{"compound": "fcc Ir", "space_group": "Fm-3m", "method": "PET-OMAD, Reuss's bound at 300 K, on a structure that the potential relaxed and DFT didn't", "incompressibility [GPa]": 354, "measured": "bulk modulus 339 GPa (fcc, high-pressure powder XRD)"}
{"compound": "NdB6", "space_group": "Pm-3m", "method": "HSE06", "incompressibility [GPa]": 183, "measured": "bulk modulus 205 GPa (200 K, from elastic constants)"}
{"compound": "zinc-blende GaAs", "method": "r²SCAN+D3", "incompressibility [GPa]": 75, "measured": "bulk modulus 75.5 GPa (zincblende, 300 K)"}
{"compound": "orthorhombic W3Al2O12", "method": "r²SCAN, Reuss's bound, as under hydrostatic pressure", "incompressibility [GPa]": 52}
{"compound": "rhombohedral Tl3AsSe3", "space_group": "#160", "method": "r²SCANh", "incompressibility [GPa]": 18}
{"compound": "delafossite PdCoO2", "space_group": "#166", "method": "MS2, Reuss's bound, as under hydrostatic pressure", "incompressibility [GPa]": 223, "measured": "bulk modulus 224 GPa (delafossite, 3rd-order Birch-Murnaghan fit, high-pressure XRD)"}
{"compound": "wurtzite CdSe", "space_group": "P63mc", "method": "LDA", "incompressibility [GPa]": 58, "measured": "bulk modulus 53 GPa (wurtzite)"}
{"compound": "skutterudite CoAs3", "space_group": "Im-3", "method": "B3LYP", "incompressibility [GPa]": 104, "measured": "bulk modulus 101 GPa (skutterudite)"}